Calculated properties

We ran PBEsol on hexagonal HfZr5O6 in P-62m, hexagonal and found that its volume per atom is 12.5 Å^3/atom.

We ran PBEsol on AlGa3PAs2Sb in P1 and found that its volume per atom is 23.5 Å^3/atom.

We ran rVV10 on monoclinic C2H8N2 in P21/c, monoclinic (at p = 4 GPa) and found that its volume per atom is 5.9 Å^3/atom. Experimentally, C2H8N2 (P21/c) at ambient pressure has a volume of 7.19 Å³/atom (296 K, diffraction).

We ran PBEsol on trigonal RuTi2O6 in P312, trigonal ((0001) biaxial strain, ε = -0.75%) and found that its volume per atom is 10.1 Å^3/atom.

When hexagonal ordered ZrIrGa0.5Al0.5 in P-6m2, hexagonal is calculated with PET-OMAD-S (machine-learned potential), the volume per atom is 16.6 Å^3/atom.

When triclinic ordered Hf3Te0.75S0.25 in P1, triclinic is calculated with CHGNet 0.3.0 (machine-learned potential), the volume per atom is 21.4 Å^3/atom.

When monoclinic Cr2Fe5Pd3 in P2/m, monoclinic is calculated with PBEsol (remark: doubtful), the volume per atom is 12.3 Å^3/atom.

When infinite-layer LaNiO2 (at p = 10 GPa) is calculated with HSEsol, the volume per atom is 12.1 Å^3/atom.

When trigonal SrCu2GeSb2 in P-3m1, trigonal ((0001) biaxial strain, ε = +2%) is calculated with r²SCAN+SOC, the volume per atom is 23.1 Å^3/atom.

When tetragonal Ba2IrO4 in I4/mmm, tetragonal is calculated with r2SCAN, the volume per atom is 15.4 Å^3/atom.

We ran LDA on fcc Ar in Fm-3m (at 2 GPa) and found that its volume per atom is 25.6 Å^3/atom.

We ran MACE-MPA-0 (machine-learned potential) on rhombohedral LaBiO2 in R-3m, rhombohedral and found that its volume per atom is 21.1 Å^3/atom.

We ran MACE-MPA-0 (machine-learned potential) on Y2Ru2O7 in Fd-3m (-2% biaxial strain in the (001) plane) and found that its volume per atom is 12.0 Å^3/atom.

We ran PET-MAD-S 1.6 (machine-learned potential) on Lu6In2O in Fm-3m (+2% biaxial strain in the (001) plane) and found that its volume per atom is 23.3 Å^3/atom.

When tetragonal Hf4RuRh in P4/mmm, tetragonal is calculated with r2SCAN (remark: doubtful), the volume per atom is 18.4 Å^3/atom.

When monoclinic W2Pt2AlCu in P21/m, monoclinic ((001) biaxial strain, ε = -3%) is calculated with PET-OMAD-S (machine-learned potential), the volume per atom is 14.1 Å^3/atom.

When monoclinic SeO2 in Cc, monoclinic is calculated with r²SCAN+D3(BJ), the volume per atom is 15.6 Å^3/atom. When SeO2 (P42/mbc) is measured, the volume is 14.58 Å³/atom (139 K, diffraction).

When monoclinic TaSn2Pt2Te10 in C2/m, monoclinic is calculated with r²SCAN+D3(BJ), the volume per atom is 28.2 Å^3/atom.

When rhombohedral BiNi2GaO6 in R3, rhombohedral ((11-20) biaxial strain, ε = -2.4%) is calculated with MACE-MPA-0 (machine-learned potential), the volume per atom is 10.9 Å^3/atom.

When CsCl-type MnPd is calculated with LDA (remark: not the ground state), the volume per atom is 13.9 Å^3/atom. Experimentally, it has a volume of 15.63 Å³/atom (diffraction).

When monoclinic ordered MgZr0.5Hf0.5N2 in P2/m, monoclinic is calculated with r2SCAN, the volume per atom is 11.3 Å^3/atom.

When tetragonal MnCoZrSi2 in I-4m2, tetragonal is calculated with LDA (remark: doubtful), the volume per atom is 13.2 Å^3/atom.

We ran PET-OMat-S (machine-learned potential) on rhombohedral Ta2WB6 in R-3m, rhombohedral (+1% strain applied along the [11-20] axis) and found that its volume per atom is 9.2 Å^3/atom.

We ran r²SCAN-L on tetragonal Ni2AuZn in I4/mmm, tetragonal ((001) biaxial strain, ε = -1.5%) and found that its volume per atom is 13.1 Å^3/atom.

We ran rev-vdW-DF2 on orthorhombic PbO ((100) biaxial strain, ε = +3.6%) and found that its volume per atom is 20.6 Å^3/atom. In the lab, unstrained PbO (Pbcm) shows a volume of 19.30 Å³/atom (diffraction).

We ran PBEsol on monoclinic Ag2Cu3CoSn2 in Pm, monoclinic (at p = 8 GPa) and found that its volume per atom is 14.2 Å^3/atom.

When rhombohedral Ba3ZnO4 in R-3c, rhombohedral is calculated with AM05, the volume per atom is 18.5 Å^3/atom.

When CdScRhPt in F-43m is calculated with PET-MAD-S 1.6 (machine-learned potential), the volume per atom is 16.7 Å^3/atom.

When Ge4SSe3 in Pm (+2% uniaxial strain along [010]) is calculated with LDA (remark: doubtful: it relaxed to a cell whose proportions differ from the given one's by over 8%), the volume per atom is 21.7 Å^3/atom.

When rhombohedral Mg4Pd3Cd in R-3m, rhombohedral is calculated with r2SCAN, the volume per atom is 16.8 Å^3/atom.

When tetragonal TaRu8 in I4/mmm, tetragonal (-0.5% strain applied along the [001] axis) is calculated with GFN1-xTB (tight binding), the volume per atom is 14.0 Å^3/atom.

We ran r2SCAN on orthorhombic ordered Sn0.25Ge0.75S in Pmmm, orthorhombic (at p = 0.5 GPa) and found that its volume per atom is 20.7 Å^3/atom.